Calculated properties

Zn_Mg[0] (site 2 of 2) in ordered Mg0.75Zn0.25O in Cmmm, no. 65 (32-atom cell) was studied in PBEsol, where its theoretical width of the largest electronic gap close to E_F equals 3.091 eV and its theoretical electronic gap between occupied and empty levels equals 3.091 eV.

V_O[0] (next to 1 Si) in ordered Sn0.75Si0.25O2 in Cmmm, no. 65 (24-atom cell) was studied in PBEsol, where its theoretical width of the largest electronic gap close to E_F equals 1.810 eV and its theoretical electronic gap between occupied and empty levels equals 1.810 eV.

Within PBE, Ga2O3 in Ia-3 is found to have a theoretical width of the largest electronic gap close to E_F of 2.256 eV and a theoretical electronic gap between occupied and empty levels of 2.256 eV. When Ga2O3 (monoclinic, C2/m) is measured, the band gap is 4.9 eV.

SnSSe in P3m1, no. 156 was studied in r²SCAN, where its theoretical width of the largest electronic gap close to E_F equals 0.743 eV and its theoretical electronic gap between occupied and empty levels equals 0.743 eV. Experimentally, SnSSe (alloy, P-3m1) has a band gap of 1.59 eV (nanostructure, diffuse reflectance).

Within B3LYP, a vanadium dopant on a hafnium site (site 1 of 2) in ordered Hf0.75Zr0.25O2 in Pmm2, no. 25 (1 in 6) (remark: doubtful) is found to have a theoretical width of the largest electronic gap close to E_F of 3.048 eV and a net magnetic moment of the simulation cell (spin only) of 1 Bohr magnetons.

Bi_Ti in Na2TiMoO6 in R3, no. 146 (1 in 4) was studied in optB86b-vdW, where its theoretical width of the largest electronic gap close to E_F equals 0.799 eV and its theoretical electronic gap between occupied and empty levels equals 0.000 eV.

Within vdW-DF-C09, a neutral Ta vacancy in TaNbO5 in Pm (28-atom cell) (remark: doubtful: the moment doesn't fit the electron count, so bands are partly filled on this k-mesh) is found to have a theoretical width of the largest electronic gap close to E_F of 1.202 eV and a theoretical electronic gap between occupied and empty levels of 0.000 eV.

Within HSE06, Fe_Zn (site 2 of 3) in ordered Mg0.25Zn0.75O in P3m1, no. 156 (1 in 12) (remark: doubtful) is found to have a theoretical width of the largest electronic gap close to E_F of 1.566 eV. In the lab, Mg0.25Zn0.75O (alloy, P63mc) shows a band gap of 3.83 eV (film, optical absorption).

K_Cs in rock-salt cesium hydride in Fm-3m, no. 225 (1 in 27) was studied in HSE06@PBE, where its theoretical width of the largest electronic gap close to E_F equals 3.185 eV and its theoretical electronic gap between occupied and empty levels equals 3.185 eV. Measurements on CsH (Fm-3m) find a band gap of 4.4 eV (at zero pressure).

γ-tungsten trioxide was studied in PBEsol, where its theoretical width of the largest electronic gap close to E_F equals 1.342 eV and its theoretical electronic gap between occupied and empty levels equals 1.342 eV. As measured, it has a band gap of 2.7 eV (n-type).

ordered Ge0.75Si0.25 in P6_3mc, no. 186 was studied in PBE0@PBE, where its theoretical width of the largest electronic gap close to E_F equals 1.541 eV and its theoretical electronic gap between occupied and empty levels equals 1.541 eV.

Within SCAN, Li_i[0] in ordered In0.8Al0.2As0.2P0.8 in Cm, no. 8 (30-atom cell) is found to have a theoretical width of the largest electronic gap close to E_F of 0.992 eV and a theoretical electronic gap between occupied and empty levels of 0.000 eV.